Hf3TiGe7TcF32 (Cm, No. 8) / r2SCAN+rVV10 / theoretical E_gap 1.71 eV
TaCu3Po4 (P-43m, No. 215) / DD-r2SCANH with spin-orbit coupling / theoretical E_gap 1.22 eV
Nb4Fe5Ni2Si (C2/m, No. 12) / DFT (r2SCAN) / theoretical E_gap 0.00 eV
GaAl4N5 (R3m, No. 160) / r2SCAN+rVV10 / theoretical E_gap 3.87 eV
Sr4Ca2Pb2Mg3NiW4O24 (P-1) / hybrid DFT (HSE06) / theoretical E_gap 3.83 eV
La3Y2Al3O12 (Ia-3d, No. 230) / hybrid DFT (HSE06) / theoretical E_gap 5.04 eV
Ba7Nb2O12 (R32) / hybrid DFT (HSE06) / theoretical E_gap 4.59 eV
Ca4WSb4O13 (P4/m) / r2SCAN+rVV10 / theoretical E_gap 1.38 eV
PbHf(BO3)2 (R-3, No. 148) / G0W0 with spin-orbit coupling / theoretical E_gap 5.79 eV
PtHf7V8W4O48 (P1) / DFT (r2SCAN) / theoretical E_gap 2.59 eV
BiAsO4 (I41/a) / hybrid DFT (HSE06) / theoretical E_gap 4.41 eV
BaRh2P4 (Fddd, No. 70) / DFT (r2SCAN) / theoretical E_gap 0.00 eV
Zn3Sb4O6F6 (I-43m) / hybrid DFT (HSE06) / theoretical E_gap 4.61 eV
Ca3Y2O6 (P-3m1, No. 164) / hybrid DFT (HSE06) / theoretical E_gap 5.38 eV
NaCaGd3Bi2Te2O13 (C2/m, No. 12) / hybrid DFT (HSE06) / theoretical E_gap 1.89 eV
rhombohedral LaAlO3 (R-3c) / hybrid DFT (HSE06) / theoretical E_gap 5.48 eV; vs measured: band gap = 5.6 eV (perovskite)
ScGa3O6 (Pna21, No. 33) / G0W0 with spin-orbit coupling / theoretical E_gap 5.61 eV
Ni3In (P63/mmc, No. 194) / DFT (r2SCAN) / theoretical E_gap 0.00 eV; vs measured: band gap = 0 eV (a metal, no gap)
TaIrSi (F-43m, No. 216) / hybrid DFT (HSE06) / theoretical E_gap 1.46 eV
Rb2Mg17Te18 (P-4m2) / hybrid DFT (HSE06) / theoretical E_gap 2.65 eV
KC4 (Pmma) / r2SCAN+rVV10 / theoretical E_gap 0.00 eV
La6IrGa2 (P-62m, No. 189) / DFT (PBEsol) / theoretical E_gap 0.00 eV
Lu2O3 (Ia-3) / DD-r2SCANH with spin-orbit coupling / theoretical E_gap 6.44 eV; vs measured: band gap = 5.8 eV (cubic)
MgZn3O4 (R3m) / hybrid DFT (HSE06) / theoretical E_gap 2.79 eV; vs measured: Mg0.25Zn0.75O (alloy, wurtzite, P63mc): band gap = 3.8 eV (film, 300 K, optical absorption)